First-principles data

RPBE run on monoclinic WMoSi4 [C2/m] (remark: doubtful: it includes the strain energy of another functional's geometry) finished: formation energy from the elements = -0.37 eV atom⁻¹
MACE-MPA-0 (machine-learned potential) run on Hf3ZrO8 [I-42m], neutral Zr-on-Hf antisite (4-fold site), 24-atom cell, from the pure elements finished: energy of formation = 0.60 eV
DFT (PBEsol) run on orthorhombic SrPbO3 [Imma] finished: mean atomic volume = 14.8 Å³/atom [lab value: SrPbO3 (Pnma): volume 14.54 Å³/atom (diffraction)]
WC run on γ-Si3N4, C substitutional on N (C_N), x_C = 3.12% finished: net spin magnetic moment per cell = 1 Bohr magnetons, maximum local spin moment = 0.268 Bohr magnetons
PET-OMat-S (machine-learned potential) run on AgI [I4/mmm], Te substituting for I, under -0.8% of biaxial strain in the (001) plane, 1 in 16 (remark: doubtful: it relaxed to a cell whose proportions differ from the given one's by over 8%) finished: ΔE_sub = 0.68 eV
DFT (PBEsol) run on trigonal Zr4Al2CN [P-3m1], O substitutional on C (O_C), 1 in every 4 substituted finished: ΔE_sub = -3.76 eV
PBE+D3(BJ) run on monoclinic HfVS4 [P2/m] finished: density of states within about 0.2 eV of the Fermi energy = 0.461 states/eV per atom, spin polarization near EF = 87.08 %, maximum local spin moment = 1.020 Bohr magnetons
DFT (PBEsol) run on orthorhombic Zn2NCl (100) surface [Pna21], d_slab = 9.1 Å finished: average nearest-neighbor distance = 1.957 Å, slab thickness d between the centres of the outermost atoms = 7.383 Å, minimum interatomic distance = 1.804 Å
HSEsol run on rhombohedral ScFeCl6 [R3], two-dimensional structure, 2 layers thick finished: net magnetization = 0.62 μB/atom
r2SCAN+D3(BJ)-ATM run on tetragonal CaTiO3 perovskite finished: calculated bandgap energy = 2.76 eV [lab value: CaTiO3 (perovskite): band gap 3.5 eV (approximate value)]
DFT (PBE) run on Ge3Si [P3m1], Sb substituting for Si, 1 in 9 finished: unit-cell edge length a = 4.047 Å, lattice constant c = 6.646 Å, average bond length at the dopant site (4 nearest neighbors) = 2.678 Å, change in average atomic volume = 2.578 %
DFT (PBEsol) run on orthorhombic PtNiGeSi (100) surface [Pmn21], d_slab = 5.2 Å finished: specific surface energy = 1.61 J/m^2
PBE+D3(BJ) run on wurtzite GaN (10-10) surface [P63mc], d_slab = 8.4 Å finished: IP = 5.66 eV [lab value: GaN (P63mc): ionisation energy 7.5 eV (p-type; sum of electron affinity and band gap)]
r2SCAN meta-GGA run on HfZrNbN3 [Imm2], neutral Zr vacancy, 30-atom cell finished: mean outward displacement of first-shell atoms from the defect site = 0.075 Å, max. displacement of host atoms = 0.177 Å
DFT (PBE) run on monoclinic YNbO4 [P2/c], N substitutional on O (N_O) (4-fold site), 1 in every 16 substituted finished: unit-cell edge length a = 5.100 Å, unit cell dimension b = 5.500 Å, lattice constant c = 5.400 Å, average distance from the dopant atom to the nearest neighboring atom = 1.984 Å, change in average atomic volume = 0.708 %
PW91 run on α-cristobalite GeO2 [P41212], (001) surface, 9.1 Å film finished: IP = 8.14 eV